DFT results

Calculations on Al2CuAg2 (I4/mmm) with LAK yield a DOS within ~0.2 eV of E_F of 0.275 states/eV per atom.
With PBEsol, we obtain for RhHgF6 (R-3) a DOS within ~0.2 eV of E_F of 0.766 states/eV per atom, a spin polarization ratio near the Fermi energy of -94.78 % and a largest single-site spin moment (m_max) of 0.570 μB.
Calculations on La2Ni4Sb2CN (C2/m) with rev-vdW-DF2 yield a DOS within ~0.2 eV of E_F of 0.704 states/eV per atom.
Calculations on LuB2C2 (P4/mbm) (+4.5% shear strain between [110] and [001]) with TPSS yield a DOS within ~0.2 eV of E_F of 0.159 states/eV per atom.
With PBEsol, we obtain for ordered Ta0.2Nb0.8Ru (P2/m) (at 2.5 GPa) a DOS within ~0.2 eV of E_F of 0.660 states/eV per atom.
Calculations on Heusler Co2FeGe with PBEsol+SOC (remark: doubtful: the average over energy may be far from the value at the Fermi level itself, and can even change the other way) yield a DOS within ~0.2 eV of E_F of 1.144 states/eV per atom.
With HSE06, we obtain for CoRuVSi3 (Pmm2) a DOS within ~0.2 eV of E_F of 0.358 states/eV per atom.
With r²SCAN+rVV10, we obtain for Ni2CoGe (P4/mmm) a DOS within ~0.2 eV of E_F of 0.638 states/eV per atom, an average v_F of 3.112 10⁵ m/s, a spin polarization ratio near the Fermi energy of -13.95 % and a largest single-site spin moment (m_max) of 1.781 μB.
With AM05, we obtain for Sn2CuAg2 (C2/m) (on the lattice of Ag2CuAl2) a DOS within ~0.2 eV of E_F of 0.279 states/eV per atom.
Calculations on FeCeSi (P4/nmm) with PBEsol (remark: doubtful) yield a DOS within ~0.2 eV of E_F of 1.671 states/eV per atom and a spin polarization ratio near the Fermi energy of 29.66 %.
Calculations on ordered SrSn0.75Si0.25 (Pmm2) (+3% uniaxial strain along [001], other dimensions held) with TM yield a DOS within ~0.2 eV of E_F of 0.472 states/eV per atom.
With r2SCAN, we obtain for Ni3Co (P-6m2) (+0.5% biaxial strain in the (0001) plane) a DOS within ~0.2 eV of E_F of 1.169 states/eV per atom, an average v_F of 3.014 10⁵ m/s, a spin polarization ratio near the Fermi energy of -76.11 %, a largest single-site spin moment (m_max) of 1.998 μB, a strain energy of 0.814 meV atom⁻¹ and a mean in-plane stress σ_∥ (positive = tensile) of 2.318 GPa. When unstrained Ni3Co (alloy, Fm-3m) is measured, the ordered moment is 1.9 μB (for Co, neutron diffuse scattering).
Calculations on Ru3WZr2Si3 (Amm2) (+3% biaxial strain in the (001) plane) with r2SCAN yield a DOS within ~0.2 eV of E_F of 0.589 states/eV per atom, a strain energy of 27.84 meV atom⁻¹ and a mean in-plane stress σ_∥ (positive = tensile) of 9.105 GPa.
Calculations on Pt3Zr2Ca (P4/mmm) with N12 yield a DOS within ~0.2 eV of E_F of 0.769 states/eV per atom.
With r²SCAN+rVV10, we obtain for MoSnSe4 (Cm) (at 4 GPa) a DOS within ~0.2 eV of E_F of 0.364 states/eV per atom.
Calculations on RuTi4 (I4/m) with LDA yield a DOS within ~0.2 eV of E_F of 1.371 states/eV per atom.
With PBEsol, we obtain for Ni5ZrSc4 (P4/mmm) (+1.5% shear strain between [001] and [100]) a DOS within ~0.2 eV of E_F of 0.809 states/eV per atom, a strain energy of 0.565 meV atom⁻¹ and a shearing stress of 0.771 GPa.
With LDA, we obtain for CuSr2O2Cl2 (I4/mmm) a DOS within ~0.2 eV of E_F of 0.125 states/eV per atom.
With LDA, we obtain for NiZr3O (Cmcm) a DOS within ~0.2 eV of E_F of 0.694 states/eV per atom.
Calculations on SnNiMn2 (P4/mmm) with PBEsol yield a DOS within ~0.2 eV of E_F of 0.875 states/eV per atom, an average v_F of 2.381 10⁵ m/s, a spin polarization ratio near the Fermi energy of -23.09 % and a largest single-site spin moment (m_max) of 2.760 μB.
Calculations on LaPtPd2Ga2 (Cmmm) (-3.6% biaxial strain in the (010) plane, other dimensions held) with PBEsol yield a DOS within ~0.2 eV of E_F of 0.446 states/eV per atom, a strain energy of 55.80 meV atom⁻¹ and a mean in-plane stress σ_∥ (positive = tensile) of -15.16 GPa.
With HSE06, we obtain for Ta2Ti2HfN5 (R-3m) (on the lattice of HfTi2Mo2N5) (remark: doubtful) a DOS within ~0.2 eV of E_F of 0.294 states/eV per atom.
With PBEsol, we obtain for InCoRuV (P4mm) a DOS within ~0.2 eV of E_F of 0.865 states/eV per atom, an average v_F of 1.523 10⁵ m/s, a spin polarization ratio near the Fermi energy of 31.92 %, a G_Hill of 76.28 GPa, a polycrystalline Young's modulus (Hill) of 202.2 GPa and a C11 of 302.6 GPa.
Calculations on Ni2Ir6Ta (C2/m) with r2SCAN yield a DOS within ~0.2 eV of E_F of 1.018 states/eV per atom.
With OFR2, we obtain for Ag (Im-3m) (+2.4% uniaxial strain along [001]) a DOS within ~0.2 eV of E_F of 0.276 states/eV per atom, an average v_F of 13.88 10⁵ m/s and a uniaxial stress (tension positive) of -1.502 GPa.
With PBEsol, we obtain for Ga2Fe5Si (I4/mmm) (-1.5% biaxial strain in the (001) plane) a DOS within ~0.2 eV of E_F of 0.710 states/eV per atom, a spin polarization ratio near the Fermi energy of 48.82 %, a largest single-site spin moment (m_max) of 2.101 μB, a spin-orbit-induced magnetic anisotropy energy (positive for an easy axis) of 0.024 meV atom⁻¹, a magnetocrystalline anisotropy energy density (positive for an easy axis) of 0.351 MJ/m³ and an orbital part of the moment on the most strongly magnetic element of 0.005 μB.
With MN15-L, we obtain for La4O3 (I4/mmm) (+1% biaxial strain in the (001) plane) a DOS within ~0.2 eV of E_F of 0.675 states/eV per atom.
With PBEsol+SOC, we obtain for SnRh6Hf (P4/mmm) a DOS within ~0.2 eV of E_F of 0.895 states/eV per atom.
With PBEsol, we obtain for cubic Laves phase Co2Y (Fd-3m) (+1.6% biaxial strain in the (111) plane, other dimensions held) a DOS within ~0.2 eV of E_F of 1.290 states/eV per atom, a spin polarization ratio near the Fermi energy of -56.63 %, a largest single-site spin moment (m_max) of 1.130 μB and a mean in-plane stress σ_∥ (positive = tensile) of 4.079 GPa.
Calculations on GaCu4Y5 (P4/mmm) (-2.4% uniaxial strain along [001]) with r2SCAN yield a DOS within ~0.2 eV of E_F of 0.558 states/eV per atom and a uniaxial stress (tension positive) of -2.715 GPa.
With r²SCAN+rVV10, we obtain for CuSiS2Se (C2/m) a DOS within ~0.2 eV of E_F of 0.599 states/eV per atom.
With PBEsol, we obtain for Ni3LuSi2 (P6/mmm) a DOS within ~0.2 eV of E_F of 0.676 states/eV per atom.